Computed values

Formula	Space group	Case	measured	Theory	Remark	Cell volume per atom [Å³/atom]
TaLa4As2Te	P2/m	-	-	PET-MAD-S 1.6 (machine-learned potential)	-	30.3
pyrite-type PbO2	Pa-3	+0.5% biaxial strain in the (001) plane	unstrained PbO2 (P42/mnm): volume = 13.87 Å³/atom (diffraction)	WC	-	13.5
ordered Ti2PdSi1.5Ge0.5	Amm2	-	-	PBEsol	-	14.7
carbon disulfide	P4_2/mnm	at 4 GPa	-	r2SCAN+rVV10	-	20.1
Co2MnCrZr2	Cmcm	+3% biaxial strain in the (100) plane	-	PBEsol	doubtful	14.3
chromium gallium carbide MAX phase	P6_3/mmc	+1% uniaxial strain along [0001]	-	PBEsol	-	10.8
Si2C3	Imm2	at 2 GPa	-	GFN1-xTB (tight binding)	-	10.3
LaCr2Si2	I4/mmm	-	-	PBEsol	-	17.2